Computed values

formula; symmetry; system; functional; remark; result; lab value
Mo3WS6Se2; P3m1; -; PBE+D3(BJ); -; computed band gap 0.43 eV; -
Li6MgI8; Fm-3m; -; DFT-PBE; -; volume 29.8 Å³ per atom; -
LaLuO₃; P3m1, #156; -; DFT-PBE; doubtful; hole mass (harmonic mean over directions) 1.148 m_e; -
hexagonal-diamond Ge; -; [112̄0] axis strained uniaxially by +3%; DFT-r2SCAN; -; lowest optical phonon at the zone centre (negative if imaginary) 56.77 cm⁻¹; -
RuWCN; Pmm2; -; DFT-PBE; -; volume 10.2 Å³ per atom; -
hcp Na; -; -; RPBE+D3; -; volume 38.2 Å³ per atom; volume = 37.81 Å³/atom (5 K, diffraction)
W₁₂TaMo; P1̄, #2; -; DFT-r2SCAN; -; computed band gap 0.00 eV; -
ZnO; F4̄3m, #216; biaxial ε_∥ = -0.5%, (111) plane; DFT-PBE; -; computed smallest direct gap 0.708 eV; unstrained ZnO (zinc blende, F-43m): band gap = 3.27 eV